Calculations on CoNi2Cu2 in #160 (+1% (0001) biaxial strain, out-of-plane dimension fixed) with GGA-PBE yield a net magnetic moment of 0.52 μB per atom.

With PET-OMat-S (machine-learned potential), we obtain for Ti2PtAl5 in #3 (remark: without LO-TO splitting) a highest zone-center phonon frequency of 354 cm⁻¹.

Calculations on Zn4S3Se in #6 with GGA-PBEsol yield a lowest optical phonon at the zone centre (negative if imaginary) of 58.62 cm⁻¹, a mean electronic relative permittivity of 6.428 and a long-wavelength refractive index (mean over directions) of 2.535.

With GGA-PBEsol, we obtain for Co in Fm-3m (spins ferromagnetic) a net magnetic moment of 1.67 μB per atom. Measurements on Co (close-packed cubic, Fm-3m) find a saturation moment per atom of 1.7 μB.

Calculations on MoVO3F2 in Cmcm with PBE+U yield a net magnetic moment of 0.43 μB per atom.

Calculations on Hf3Ti2N5 in R-3m (+1% uniaxial strain along [11-20]) with GGA-PBE yield a volume of 11.0 Å³ per atom.

Calculations on TiVO4 in #119 with r²SCAN yield a density of states within about 0.2 eV of the Fermi level of 0.549 states/eV per atom, a spin polarisation near the Fermi level of 99.99 % and a largest spin moment on one atom of 0.860 μB.

With PET-OMat-S (machine-learned potential), we obtain for GaB4P5 in Cm (+1.2% biaxial strain in the (001) plane) a volume of 13.5 Å³ per atom.

With MEAM (force field), we obtain for MnFeNi in I4mm (+1.5% uniaxial strain along [001]) (remark: not the ground state) a volume of 11.8 Å³ per atom.

Calculations on pyrochlore Nd2Hf2O7 with r²SCAN+D3(BJ) yield a largest spin moment on one atom of 2.894 μB. As measured, it has an ordered moment of 0.62 μB (pyrochlore, powder, for Nd, 0.1 K, neutron diffraction).

With MACE-MPA-0+D3(BJ) (machine-learned potential), we obtain for GaAl2N3 in #186 a formation energy of -1.24 eV per atom.

Calculations on Ag2CuSn in #25 ((001) biaxial strain, ε = -0.8%) with GGA-PBEsol yield a longest distance from Sn to its first shell of neighbours of 2.999 Å and a strain normal to the (001) plane of 1.127 %.

With LDA, we obtain for SnO2 in #227 a static dielectric constant of 6.8. In experiments on SnO2 (P42/mnm), the static permittivity is 9 (ceramic).

With LDA, we obtain for θ-Al2Cu in I4/mcm a density of states within about 0.2 eV of the Fermi level of 0.327 states/eV per atom and an energy relative to the C2/m structure of -102.5 meV/atom.

With PBE+D3(BJ), we obtain for ScB5P6 in #189 (under 2 GPa pressure) a volume of 15.2 Å³ per atom.

With PET-MAD-S 1.6 (machine-learned potential), we obtain for BaCu in #194 ((11-20) biaxial strain, ε = +1.2%) an energy relative to the unstrained cell of 1.101 meV/atom and a mean in-plane stress, positive in tension of 0.433 GPa.